DFT results

1. rutile-type iron(II) fluoride: PBE+U largest local spin magnetic moment μ_spin 3.606 μ_B; vs measured: ordered moment 4 μB (for Fe, 23 K)
2. ordered W0.25Mo0.75Se2 (space group P-6m2): rev-vdW-DF2 directionally averaged hole effective mass (harmonic mean) 1.035 m₀
3. gold copper arsenide (AuCuAs) (space group P4/nmm): PET-OMat-S (machine-learned potential) (remark: without LO-TO splitting) highest phonon wavenumber at q = 0 (without LO–TO splitting) 221 cm^-1
4. vanadium molybdenum nitride (VMoN2) (space group P-6m2): DFT (PBEsol) volumetric mass density 7.941 g cm⁻³, average distance from each atom to its closest neighbor 2.090 angstrom, cell parameter a 2.790 angstrom, cell parameter along the c axis 5.424 angstrom, average V-site bond length (6 nearest neighbors) 2.073 angstrom
5. YTlOSe (space group Pmm2), +1.6% (010) biaxial strain: PET-MAD-S 1.6 (machine-learned potential) (remark: doubtful: it relaxed to a cell whose proportions differ from the given one's by over 8%) strain energy 3.038 meV/atom, average of the two in-plane principal stresses (tension taken as positive) 0.952 GPa
6. Mg-In compound MgIn3 (space group P4/mmm), Cmmm starting structure: DFT-LDA volume 24 Å³ per atom
7. WMoN2 (space group Pmm2), -3% biaxial strain in the (100) plane: optB86b-vdW calculated electronic band gap 0.0 eV
8. ordered In0.5Ga0.5P (space group P-4m2), in the InGaAs2 lattice: HSE06 hybrid DFT calculated E_g (direct) 1.285 eV; vs measured: unstrained In0.5Ga0.5P (alloy, F-43m): band gap 1.9 eV (295 K)
9. bismuth scandium aluminum oxide (Bi2ScAlO6) (space group P4/mmm): DFT (PBEsol) cell parameter a 3.918 angstrom, cell parameter along the c axis 7.693 angstrom, volumetric mass density 8.239 g cm⁻³, average distance from each atom to its closest neighbor 2.060 angstrom
10. ScTaPt2Ga2 (space group Pmc21): r2SCAN meta-GGA ΔE_f -0.8 eV atom⁻¹
11. ordered TiSi0.5Ge0.5 (space group Immm): DFT (PBE) ΔE_f -0.5 eV atom⁻¹
12. Ti3B2Si (space group P63/mmc), -1.6% (0001) biaxial strain: r2SCAN meta-GGA density of states N(E) averaged over approximately E_F ± 0.4 eV 0.501 states/eV per atom